First-principles data

Pb3SiSe [P3m1, trigonal] was studied in RPBE (remark: doubtful: it includes the strain energy of another functional's geometry), where its formation energy equals 0.03 eV per atom.

ZrI4 [P2/c, monoclinic] was studied in PET-OMAD-S+D3(BJ) (machine-learned potential), where its volume equals 35.3 Å³ per atom.

Ni3Pb2S2 [R-3m, rhombohedral] was studied in optB88-vdW, where its volume equals 18.2 Å³ per atom. When it is measured, the volume is 17.51 Å³/atom (diffraction).

Within DFT (PBE), RbAu [Pm-3m, cubic] (+0.75% isotropic strain within the (001) plane) is found to have an energy relative to the unstrained cell of 0.258 meV/atom and a mean in-plane stress, positive in tension of 0.173 GPa.

ordered Mg0.5Cd0.5Te [R3m, rhombohedral] (-3% (0001) biaxial strain, out-of-plane dimension fixed) was studied in PET-OMat-S (machine-learned potential), where its energy relative to the unstrained cell equals 16.96 meV/atom and its mean in-plane stress, positive in tension equals -2.740 GPa.

Al2SSe2 [P3m1, trigonal] (under 3 GPa) was studied in PBE+D3(BJ), where its lattice constant a equals 3.548 Å, its lattice constant c equals 8.727 Å, its density equals 4.257 g/cm³, its mean distance to the nearest neighbour equals 2.426 Å and its mean distance from the Al site to its 6 nearest neighbours equals 2.527 Å.

BaPbHf2O6 [Cm] was studied in GW (G0W0@PBE), where its calculated band gap equals 4.50 eV.

Within Stillinger-Weber (force field), CdZn4Se5 [I-4m2] (+2.4% biaxial strain in the (001) plane) is found to have an energy relative to the unstrained cell of 8.779 meV/atom and a mean in-plane stress, positive in tension of 2.447 GPa.

A two-dimensional crystal of CdCl2 was studied in MACE-MPA-0+D3(BJ) (machine-learned potential), where its mean in-plane Young's modulus of the sheet equals 22.39 N/m.

InAl2As3 [P3m1, trigonal] (-3% (0001) biaxial strain, out-of-plane dimension fixed) was studied in revPBE+D3(BJ), where its calculated smallest direct gap equals 1.238 eV.

Within SCAN, RuNbN2 [P3m1] (at 6 GPa) is found to have a density of states within about 0.2 eV of the Fermi level of 0.371 states/eV per atom and a mean Fermi velocity of 5.659 10⁵ m/s.

Al2BN3 [P63mc, hexagonal] (under 8 GPa) was studied in DFT (LDA), where its calculated band gap equals 4.42 eV.

Within SevenNet-l3i5 (machine-learned potential), Pb3MgNb2O9 [P-3m1] is found to have a formation energy of -2.02 eV per atom.

CO2 [P6422] was studied in DFT (PBEsol), where its calculated smallest direct gap equals 6.367 eV.

ordered Al0.5In0.5N [P3m1, trigonal] (at the lattice parameters of AlGaN2) was studied in MACE-MPA-0+D3(BJ) (machine-learned potential), where its elastic constant C44 equals 24.65 GPa, its Poisson's ratio (Hill average) equals 0.429, its longitudinal speed of sound in a polycrystal equals 7.393 km/s, its transverse speed of sound in a polycrystal equals 2.614 km/s and its elastic Debye temperature equals 398.2 K.

Within DFT (PBE), BaCo4As6 [C2/c] is found to have a net magnetic moment of 0.00 μB per atom.